DFT results

Crystal & Space group & Case & Theory & Volume [Å³ per atom] & observed \\
\hline
C$_2$H$_8$Cl$_2$N$_4$O$_2$Zn & P$\bar{1}$, no. 2 & - & MACE-MPA-0+D3(BJ) (machine-learned potential) & 11.5 & - \\
VRbBr$_3$ & P6$_3$/mmc, no. 194 & - & r2SCAN meta-GGA & 31.0 & volume 29.85 Å³/atom (diffraction) \\
RuV$_{10}$ & C2/m, no. 12 & ε$_{biax}$ = -2% in the (001) plane & PET-OMat-S (machine-learned potential) & 13.3 & - \\
InHg$_2$AgSe$_4$ & Fmm2, no. 42 & - & r2SCAN meta-GGA & 28.9 & - \\
MoWY$_2$Ge$_2$C & Cm, no. 8 & - & GGA-PBEsol & 17.6 & - \\
In$_2$LaKCl$_6$ & R3, no. 146 & - & B3PW91 & 37.0 & - \\
GaB$_3$N$_4$ & Imm2, no. 44 & at 6 gigapascals & rev-vdW-DF2 & 9.3 & - \\
IrPtNi4Al6 & I4mm & - & optB88-vdW & 12.9 & - \\
ordered Cd$_{0.8}$Hg$_{0.2}$S$_{0.8}$Te$_{0.2}$ & Cm, no. 8 & ε$_{biax}$ = -1.6% in the (001) plane & HSE06 hybrid DFT & 27.0 & - \\
InPd$_2$Sr & Pmma, no. 51 & - & GGA-PBEsol & 22.1 & - \\
ordered In$_{0.2}$Ga$_{0.8}$P$_{0.4}$As$_{0.6}$ & Imm2, no. 44 & - & OFR2 & 22.5 & - \\
Sc4AsS4 & C2/m & +1.5% uniaxial strain along [100] & r2SCAN meta-GGA & 20.6 & - \\
NaInPH & P63mc & - & HSE06 hybrid DFT & 20.3 & - \\
Tl$_2$LaAcTe$_3$Se & C2/m, no. 12 & ε$_{biax}$ = -1% in the (001) plane & HSE06 hybrid DFT & 37.8 & - \\
ReVNb$_2$S$_8$ & Imm2, no. 44 & - & rVV10 & 18.9 & - \\
MoKCsOF$_5$ & Imm2, no. 44 & - & r2SCAN meta-GGA & 19.3 & - \\